First-principles data

compound & symmetry & system & measured & functional & remark & result \\
\hline
orthorhombic Al2Ga2As3Sb & No. 38 & - & - & OFR2 & - & orientationally averaged effective hole mass (harmonic average) 0.163 m_0 \\
trigonal InGa4BSb6 & No. 156 & - & - & DFT-PBEsol & - & lowest zone-center optical phonon frequency (negative if imaginary) 26.14 cm^-1 \\
tetragonal MgSeO4 & No. 82 & -0.75% biaxial strain in the (001) plane & - & DFT-r2SCAN & - & strain energy Es 0.098 meV per atom; average in-plane normal stress (+ tensile, − compressive) -0.112 GPa \\
trigonal TaCo2P2 & No. 164 & - & - & vdW-DF3-opt2 & - & cell volume per atom 13 A^3/atom \\
cubic TiAuZnIn & No. 216 & - & - & DFT-r2SCAN & - & formation enthalpy -0.2 eV/atom \\
monoclinic Zn3Al & No. 12 & +2% biaxial strain in the (010) plane & - & DFT-HSE06 & doubtful: the k-mesh, or the interpolation on it, may be too coarse & strain energy Es 0.429 meV per atom; average in-plane normal stress (+ tensile, − compressive) 0.170 GPa \\
tetragonal SrMg6Y & No. 123 & - & - & DFT-PBEsol & - & formation enthalpy 0.0 eV/atom \\
monoclinic BaAu2SiSe2Te2 & No. 5 & - & - & HSE12s & - & compression modulus 23 GPa \\
orthorhombic Y2PtCuAl4 & No. 38 & - & - & DFT-PBEsol & - & lowest zone-center optical phonon frequency (negative if imaginary) 105.0 cm^-1; electron-phonon coupling constant λ 0.209; electronic MFP λe (T = 300 K) 11.58 nm \\
rhombohedral Ga3AlBP5 & No. 160 & -1.5% uniaxial strain along [11-20] & - & PET-MAD-S 1.6+D3(BJ) (machine-learned potential) & - & strain energy Es 1.962 meV per atom; uniaxial tensile stress (negative in compression) -2.293 GPa \\
monoclinic AsNO & No. 9 & - & - & PET-MAD-S 1.6 (machine-learned potential) & - & lowest zone-center optical phonon frequency (negative if imaginary) 181.3 cm^-1 \\
cubic PdIn & No. 221 & +1.6% uniaxial strain along [110] & - & DFT (LDA) & - & lowest zone-center optical phonon frequency (negative if imaginary) 140.7 cm^-1 \\
tetragonal CsKCd2Cl4Br2 & No. 139 & - & - & GAM & - & conduction-band effective mass 0.24 m_0 \\
orthorhombic Al2In2PAsSb2 & No. 42 & - & - & DFT-PBEsol & - & lowest zone-center optical phonon frequency (negative if imaginary) 56.85 cm^-1 \\
orthorhombic ordered K0.25Rb0.75F2 & No. 71 & - & - & DFT-r2SCAN & - & volumetric mass density 3.415 g/cm3; average nearest-neighbor distance 2.217 Å; unit cell dimension a 5.432 Å; b 7.394 Å; unit cell dimension c 10.83 Å; mean bond length at the Rb site for 10-fold coordination 2.867 Å \\
orthorhombic KO2Cl & No. 63 & - & volume 18.07 Å³/atom (293 K, diffraction) & SevenNet-l3i5 (machine-learned potential) & - & cell volume per atom 19 A^3/atom \\
trigonal TiTa3Nb2C6 & No. 156 & - & - & DFT-HSE06 & doubtful: it includes the strain energy of another functional's geometry & formation enthalpy -0.8 eV/atom \\
monoclinic Sr2AgAuO4 & No. 12 & -0.5% biaxial strain in the (100) plane & - & DFT-HSE06 & - & d_max from Sr to its first coordination shell 2.583 Å; perpendicular strain ε⊥ along the (100) normal 0.415 % \\
KNaTl2Si2 & P4mm & - & - & DFT (LDA) & doubtful & density of electronic states g(E) within roughly 0.2 eV on either side of the Fermi level 0.244 states/eV per atom \\
rhombohedral CsLiS & No. 166 & - & - & DFT-r2SCAN & - & volumetric mass density 3.100 g/cm3; average nearest-neighbor distance 2.667 Å; unit cell dimension a 4.465 Å; unit cell dimension c 32.00 Å; average Li-site bond length (4 nearest neighbors) 2.631 Å \\
monoclinic WMoTeS2Se & No. 6 & - & - & rVV10 & doubtful: it relaxed to a cell whose proportions differ from the given one's by over 8% & compression modulus 48 GPa \\
tetragonal Au5Pt3 & No. 123 & - & - & DFT (LDA) & - & cell volume per atom 16 A^3/atom \\
rhombohedral BaAuH3 & No. 160 & - & - & r2SCAN+rVV10 & - & orientationally averaged effective hole mass (harmonic average) 1.250 m_0 \\
tetragonal ordered Cs0.5Li0.5I & No. 129 & +3% uniaxial strain along [001] & - & DFT-PBEsol & - & strain energy Es 2.374 meV per atom; uniaxial tensile stress (negative in compression) 0.601 GPa \\
rhombohedral ordered Mg0.5Zn0.5O & No. 160 & at 4 GPa & Mg0.5Zn0.5O (alloy): band gap 4.5 eV (film, metastable solid solution) & DFT-HSE06 & - & calculated band gap Eg 3.4 eV \\
CaCuO2 & P4/mmm & - & - & DFT-r2SCAN & - & density of electronic states g(E) within roughly 0.2 eV on either side of the Fermi level 0.172 states/eV per atom; ⟨vF⟩ 6.819 10⁵ m/s; intraband plasma frequency ωp (isotropic average) 4.354 eV; Drude plasma frequency for light polarized in the basal plane 5.317 eV; intraband plasma frequency ωp (E ∥ c) 0.584 eV; direction-averaged resistivity scaling figure of merit (ρ0λ) 18.52 10⁻¹⁶ Ω m² \\
monoclinic Sr2CN2I2 & No. 12 & on the lattice of Ba2CN2I2 & - & HSE06+BSE & - & exciton binding energy (lowest direct state) 1.071 eV; photon energy of the first optically allowed exciton resonance 4.107 eV; RI at 589 nm (incl. excitons) 2.069 \\
K3InNb2O8 & P-3m1 & - & - & DFT-PBEsol & - & average electronic part of the relative permittivity 3.325; mean long-wavelength refractive index 1.823 \\
tetragonal VAg & No. 129 & - & - & DFT-HSE06 & - & density of electronic states g(E) within roughly 0.2 eV on either side of the Fermi level 0.635 states/eV per atom \\
rhombohedral Ag2TlBiCl6 & No. 146 & +3% biaxial strain in the (0001) plane, other dimensions held & - & DD-PBE0 & - & calculated direct band gap 5.035 eV \\
YPdGe2 & R-3m & - & - & MACE-MPA-0 (machine-learned potential) & - & G_Hill 30.65 GPa; Young's modulus (Voigt–Reuss–Hill average) 83.84 GPa; stiffness matrix element C11 172.4 GPa; stiffness matrix element C12 87.44 GPa; stiffness matrix element C13 70.01 GPa; stiffness matrix element C33 155.8 GPa \\
hexagonal NiSnO2 & No. 194 & - & - & DFT-r2SCAN & not the ground state & formation enthalpy -1.0 eV/atom \\